Task: estimate the r2SCAN+rVV10 result for C16H10AuN6NaS6 (P21/c).
Answer: G-modulus 4.9 GPa, Young's modulus E 13.3 GPa, transverse contraction ratio 0.34, volumetric mass density 2.20 g cm⁻³, inverse volume compressibility 12.4 GPa and universal anisotropy index A^U 3.2

Task: estimate the r2SCAN result for NbPd9Au2 (P4/mmm).
Answer: G-modulus 55.3 GPa, Young's modulus E 151 GPa, transverse contraction ratio 0.36, volumetric mass density 12.9 g cm⁻³, inverse volume compressibility 184 GPa and universal anisotropy index A^U 1.3

Task: estimate the r2SCAN result for AuZnGa2 (P21/m).
Answer: G-modulus 23.5 GPa, Young's modulus E 64.8 GPa, transverse contraction ratio 0.38, volumetric mass density 9.60 g cm⁻³, inverse volume compressibility 89.1 GPa and universal anisotropy index A^U 4.6

Task: estimate the r2SCAN+rVV10 result for Sc2BiSb (P63/mmc).
Answer: G-modulus 40.7 GPa, Young's modulus E 102 GPa, transverse contraction ratio 0.25, volumetric mass density 6.67 g cm⁻³, inverse volume compressibility 69.1 GPa and universal anisotropy index A^U 0.49

Task: estimate the r2SCAN result for Sr2IrAuC (P4/mmm).
Answer: G-modulus 36.5 GPa, Young's modulus E 94.1 GPa, transverse contraction ratio 0.29, volumetric mass density 8.29 g cm⁻³, inverse volume compressibility 65.7 GPa and universal anisotropy index A^U 4.7

Task: estimate the r2SCAN result for La2Ag3Al (Cm).
Answer: G-modulus 18.9 GPa, Young's modulus E 51.5 GPa, transverse contraction ratio 0.36, volumetric mass density 7.18 g cm⁻³, inverse volume compressibility 61.3 GPa and universal anisotropy index A^U 0.43

Q: What does r2SCAN give for GdWB4 (Pbam)?
A: The G-modulus is 204 GPa, the Young's modulus E is 470 GPa, the transverse contraction ratio is 0.15, the volumetric mass density is 9.91 g cm⁻³, the inverse volume compressibility is 225 GPa and the universal anisotropy index A^U is 0.05.

Task: estimate the r2SCAN+rVV10 result for C24H16Cd2N18 (P-1).
Answer: G-modulus 5.7 GPa, Young's modulus E 15.1 GPa, transverse contraction ratio 0.31, volumetric mass density 2.06 g cm⁻³, inverse volume compressibility 12.1 GPa and universal anisotropy index A^U 3.0

Task: estimate the r2SCAN result for Ti4Ta2Ga3C3 (C2/c).
Answer: G-modulus 126 GPa, Young's modulus E 302 GPa, transverse contraction ratio 0.20, volumetric mass density 8.04 g cm⁻³, inverse volume compressibility 166 GPa and universal anisotropy index A^U 0.06

Task: estimate the r2SCAN result for Ca3B2S6 (C2/c).
Answer: G-modulus 22.1 GPa, Young's modulus E 57.0 GPa, transverse contraction ratio 0.29, volumetric mass density 2.44 g cm⁻³, inverse volume compressibility 44.5 GPa and universal anisotropy index A^U 1.1

Task: estimate the r2SCAN result for Ga2S3 (Imm2).
Answer: G-modulus 24.6 GPa, Young's modulus E 60.4 GPa, transverse contraction ratio 0.23, volumetric mass density 3.56 g cm⁻³, inverse volume compressibility 35.5 GPa and universal anisotropy index A^U 1.4
In the lab, Ga2S3 (Cc) shows a bulk modulus of 49 GPa (powder, high-pressure X-ray diffraction data of Lai et al.). In the lab, Ga2S3 (α) shows a density of 3.65 g/cm³.

Task: estimate the r2SCAN result for ZrCoC (P-62m).
Answer: G-modulus 130 GPa, Young's modulus E 330 GPa, transverse contraction ratio 0.27, volumetric mass density 7.86 g cm⁻³, inverse volume compressibility 235 GPa and universal anisotropy index A^U 0.12

Task: estimate the r2SCAN+rVV10 result for CeNBr (P4/nmm).
Answer: G-modulus 31.9 GPa, Young's modulus E 76.7 GPa, transverse contraction ratio 0.20, volumetric mass density 6.30 g cm⁻³, inverse volume compressibility 23.5 GPa and universal anisotropy index A^U 5.6

Q: What does r2SCAN give for NbRu3Al2 (P4/mmm)?
A: The G-modulus is 120 GPa, the Young's modulus E is 307 GPa, the transverse contraction ratio is 0.28, the volumetric mass density is 8.77 g cm⁻³, the inverse volume compressibility is 231 GPa and the universal anisotropy index A^U is 0.12.

Task: estimate the r2SCAN+rVV10 result for Tl2CeAg2S4 (C2/m).
Answer: G-modulus 18.4 GPa, Young's modulus E 48.8 GPa, transverse contraction ratio 0.32, volumetric mass density 6.85 g cm⁻³, inverse volume compressibility 45.5 GPa and universal anisotropy index A^U 0.37

Q: What does r2SCAN give for MgNiCuIn (F-43m)?
A: The G-modulus is 46.0 GPa, the Young's modulus E is 121 GPa, the transverse contraction ratio is 0.31, the volumetric mass density is 7.27 g cm⁻³, the inverse volume compressibility is 108 GPa and the universal anisotropy index A^U is 2.7.

Task: estimate the r2SCAN result for Rb2ZnF6 (Fm-3m).
Answer: G-modulus 9.6 GPa, Young's modulus E 24.9 GPa, transverse contraction ratio 0.30, volumetric mass density 3.83 g cm⁻³, inverse volume compressibility 20.8 GPa and universal anisotropy index A^U 0.00

Task: estimate the r2SCAN+U result for CrMoF5 (P21/c).
Answer: G-modulus 18.4 GPa, Young's modulus E 47.7 GPa, transverse contraction ratio 0.29, volumetric mass density 3.92 g cm⁻³, inverse volume compressibility 31.0 GPa and universal anisotropy index A^U 4.3

Q: What does r2SCAN give for Na4P4O12·4H2O (P-1)?
A: The G-modulus is 15.1 GPa, the Young's modulus E is 38.7 GPa, the transverse contraction ratio is 0.28, the volumetric mass density is 2.18 g cm⁻³, the inverse volume compressibility is 28.5 GPa and the universal anisotropy index A^U is 0.36.
Experimentally, NaH2PO4 (P21/c) has a density of 2.36 g/cm³.

Q: What does r2SCAN give for Sc2CrRh5B2 (P4/mbm)?
A: The G-modulus is 84.7 GPa, the Young's modulus E is 223 GPa, the transverse contraction ratio is 0.31, the volumetric mass density is 8.48 g cm⁻³, the inverse volume compressibility is 199 GPa and the universal anisotropy index A^U is 0.13.

Q: What does r2SCAN give for V2W3Al (C2/m)?
A: The G-modulus is 92.2 GPa, the Young's modulus E is 244 GPa, the transverse contraction ratio is 0.33, the volumetric mass density is 12.6 g cm⁻³, the inverse volume compressibility is 233 GPa and the universal anisotropy index A^U is 0.19.

Q: What does r2SCAN give for Ca5MgIn4 (P4/mmm)?
A: The G-modulus is 22.0 GPa, the Young's modulus E is 54.7 GPa, the transverse contraction ratio is 0.24, the volumetric mass density is 3.94 g cm⁻³, the inverse volume compressibility is 35.3 GPa and the universal anisotropy index A^U is 2.6.

Q: What does r2SCAN give for LaPdCd (P-62m)?
A: The G-modulus is 24.3 GPa, the Young's modulus E is 65.8 GPa, the transverse contraction ratio is 0.36, the volumetric mass density is 8.28 g cm⁻³, the inverse volume compressibility is 76.0 GPa and the universal anisotropy index A^U is 0.28.

Q: What does r2SCAN+U give for CsK2Fe3(P2O7)2Cl (P-1)?
A: The G-modulus is 28.8 GPa, the Young's modulus E is 71.5 GPa, the transverse contraction ratio is 0.24, the volumetric mass density is 3.38 g cm⁻³, the inverse volume compressibility is 45.0 GPa and the universal anisotropy index A^U is 0.58.